First-principles data

Within LDA, trigonal SrFe₂Se₆ [P3̄1m, no. 162] (external pressure of 0.5 GPa) (remark: doubtful: the cell's symmetry or starting geometry may have kept it from a lower structure) is found to have a net spin moment of 0.1 μ_B/atom.
Experimentally, unstrained TiCo2Sn (L2_1 Heusler, Fm-3m) has a saturation moment per atom of 0.4925 μB (5 K, SQUID magnetometry). Within r2SCAN, tetragonal TiCo₂Sn [P4/mmm, no. 123] (biaxial ε∥ = +0.5%, (001) plane) is found to have a net spin moment of 0.5 μ_B/atom.
tetragonal RbV₂S₂O [P4/mmm, no. 123] was studied in HSE06, where its net spin moment equals 0.0 μ_B/atom.
Within r2SCAN, orthorhombic MnFe₃PdPt₅ [Pmm2, no. 25] (in the MnFe₃PdNi₅ lattice) (remark: doubtful: it relaxed to a cell whose proportions differ from the given one's by over 8%) is found to have a net spin moment of 1.5 μ_B/atom.
Within LDA, trigonal CaMgCo₂Si₂ [P3̄m1, no. 164] is found to have a net spin moment of 0.0 μ_B/atom.
Within HSE06, triclinic Fe₉O₁₀ [P1̄, no. 2] (remark: not the ground state) is found to have a net spin moment of 2.0 μ_B/atom.
When CoNi (alloy, Fm-3m) is measured, the saturation moment per atom is 1.235 μB (magnetic induction). Within PBEsol, cubic CoNi [Pm3̄m, no. 221] is found to have a net spin moment of 1.1 μ_B/atom.
In the lab, UGe2 (Cmmm) shows a saturation moment per atom of 0.467 μB (low temperature). orthorhombic uranium digermanide [Cmmm, no. 65] was studied in LDA, where its net spin moment equals 0.5 μ_B/atom.
orthorhombic MnFe₅PtPd [Amm2, no. 38] was studied in PBEsol+SOC, where its net spin moment equals 2.2 μ_B/atom.
orthorhombic MnFe₁₄Si [Cmmm, no. 65] was studied in r2SCAN, where its net spin moment equals 2.2 μ_B/atom.
RbKMoCl4Br2 [C2] (+2.4% uniaxial strain along [001], other dimensions held) was studied in HISS, where its net spin moment equals 0.2 μ_B/atom.
monoclinic VPtS₃Se [Pm, no. 6] (in the SnPtS₃Se lattice) was studied in HSE06, where its net spin moment equals 0.2 μ_B/atom.
monoclinic Co₂Pt [Cm, no. 8] was studied in PBEsol, where its net spin moment equals 1.3 μ_B/atom.
orthorhombic NbV₂Sn₆ [C222, no. 21] was studied in r2SCAN, where its net spin moment equals 0.3 μ_B/atom.
tetragonal Cs₂MoOBr₅ [I4mm, no. 107] was studied in r2SCAN+rVV10, where its net spin moment equals 0.1 μ_B/atom.
Within AM05, orthorhombic Ca₄Mn₃Zn [Pmm2, no. 25] is found to have a net spin moment of 1.3 μ_B/atom.